Compound; Space group; Theory; Result; observed
AuInI₄; I-4, tetragonal; HSE06; "calculated direct band gap 2.63 eV; ρ_calc 5.05 g/cm3; energy above the lowest-energy combination of other phases 12 meV/atom"; -
BaMgMo₂O₈; C2/c, monoclinic; HSE06; "calculated direct band gap 5.92 eV; ρ_calc 3.93 g/cm3; energy above the lowest-energy combination of other phases 2 meV/atom"; -
CsCuTe; Cmcm; HSEsol; "calculated direct band gap 2.68 eV; ρ_calc 4.54 g/cm3; energy above the lowest-energy combination of other phases 110 meV/atom"; -
Zn₂Hf₃Ta₂O₁₃; P1, triclinic; HSE06; "calculated direct band gap 5.10 eV; ρ_calc 9.36 g/cm3; energy above the lowest-energy combination of other phases 78 meV/atom"; -
MgWTcO₆; P-42₁m, tetragonal; r²SCAN+U; calculated direct band gap 1.21 eV; -
stannite Cu₂CdSiTe₄; I-42m, tetragonal; HSE06; calculated direct band gap 1.32 eV; -
K₃N₂F₉; R32, rhombohedral; HSE06; calculated direct band gap 6.39 eV; -
Be₃H₄F₂; P1, triclinic; PBE0; "calculated direct band gap 7.89 eV; ρ_calc 1.16 g/cm3"; -
PbAu2Cl4; P-1; HSE06; "calculated direct band gap 2.80 eV; ρ_calc 5.70 g/cm3"; -
RbAs; P2₁2₁2₁, orthorhombic; HSE06; calculated direct band gap 1.29 eV; -
Cs3LaF6; R-3; HSE06; calculated direct band gap 7.74 eV; -
CsPbBrCl2; P4/mmm; HSE06; calculated direct band gap 2.29 eV; CsPbBrCl2 (alloy, Pnma): band gap = 2.88 eV
Ba2AuInO6; Fm-3m; HSE06; calculated direct band gap 1.27 eV; -
zinc-blende cadmium telluride; -; HSE06; "calculated direct band gap 1.49 eV; ρ_calc 5.61 g/cm3"; band gap = 1.5 eV (sphalerite, at Γ), density = 5.85 g/cm³ (300 K)
Sr₃TiVO₇; I4mm, tetragonal; r²SCAN+U; calculated direct band gap 0.84 eV; -
In₂TiBr₆; P-3, trigonal; r²SCAN+rVV10; calculated direct band gap 1.18 eV; -
Rb₂Au₂Sb; P-3m1, trigonal; HSE06; calculated direct band gap 1.99 eV; -
Mg₂ZnMoO₆; R3, rhombohedral; r²SCANh; "calculated direct band gap 3.47 eV; ρ_calc 4.89 g/cm3; energy above the lowest-energy combination of other phases 75 meV/atom"; -
RbF₃; R-3m, rhombohedral; HSE06; "calculated direct band gap 4.67 eV; ρ_calc 2.37 g/cm3; energy above the lowest-energy combination of other phases 80 meV/atom"; -
Ag₂TeSe₂S; Cc, monoclinic; HSEsol; "calculated direct band gap 1.77 eV; calculated band-gap energy (incl. SOC) 1.65 eV; ρ_calc 6.03 g/cm3; energy above the lowest-energy combination of other phases -3 meV/atom"; -
BaGaSiH; P3m1; HSE06; "calculated direct band gap 1.52 eV; ρ_calc 4.74 g/cm3"; -
Li₂CaZrO₄; I-4m2, tetragonal; r2SCAN; calculated direct band gap 4.12 eV; -
Sr₂CaTeO₆; Fm-3m, cubic; r²SCANh; "calculated direct band gap 5.33 eV; ρ_calc 5.23 g/cm3; energy above the lowest-energy combination of other phases 45 meV/atom"; -
NaLi₄TaO₅; C2/m, monoclinic; HSE06; calculated direct band gap 5.45 eV; -
bismuth niobate; Pnc2, orthorhombic; HSE06; calculated direct band gap 4.33 eV; BiNbO4 (P-1): optical gap = 3.36 eV (at an unstated temperature, by diffuse reflectance, on a polycrystal)
cesium manganese iodide; P6₃/mmc, hexagonal; HSE06; calculated direct band gap 3.88 eV; -
RbLuF₄; R-3m, rhombohedral; HSE06; calculated direct band gap 8.95 eV; -
Cs₂SrH₄; I4/mmm, tetragonal; HSE06; calculated direct band gap 3.85 eV; -
RbTlF₄; P2₁/c, monoclinic; HSE06; calculated direct band gap 4.76 eV; -
platinum(IV) oxide; Pbcn, orthorhombic; HSE06+D3; "calculated direct band gap 2.00 eV; ρ_calc 12.13 g/cm3; energy above the lowest-energy combination of other phases 26 meV/atom"; PtO2 (P-3m1): density = 10.2 g/cm³
RbNiO2; Cmcm; HSE06; calculated direct band gap 2.92 eV; -
silicon arsenide; P2/m, monoclinic; HSE06; calculated direct band gap 2.07 eV; SiAs (C2/m): band gap = 1.45 eV (powder, diffuse reflectance)